Computed values

NaLiMg2Pd2H6 [P-3m1, trigonal]; revPBE; formation energy: -0.11 eV per atom
Pt2AuAg [P2/m, monoclinic]; PET-MAD-S 1.6 (machine-learned potential); formation energy: -0.03 eV per atom
SiGe [I-4m2, tetragonal], under uniaxial strain of +1% in the [110] direction; Tersoff (force field) (remark: without LO-TO splitting); highest zone-center phonon: 506 cm⁻¹; vs expt.: Si0.5Ge0.5 (diamond-type random alloy, Fd-3m): highest zone-centre phonon = 490 cm⁻¹ (film, 300 K, Raman scattering)
K3TaO8 [I-42m]; r²SCAN+D3(BJ)-ATM (remark: without LO-TO splitting); highest zone-center phonon: 905 cm⁻¹; vs expt.: highest zone-centre phonon = 833 cm⁻¹ (powder, room-temperature Raman)
ZnRuAs2 [R3m, rhombohedral]; DFT-PBEsol; volume: 21.0 Å³ per atom
HfSSe [P3m1]; PBE+D3(BJ) (remark: doubtful); volume: 23.0 Å³ per atom
SrFe2F7 [C2, monoclinic]; PBE+U; formation energy: -3.09 eV per atom
Rb3VO3F2 [Fmm2, orthorhombic]; PBE+U; lattice constant a: 11.12 Å; lattice constant b: 12.22 Å; lattice constant c: 10.96 Å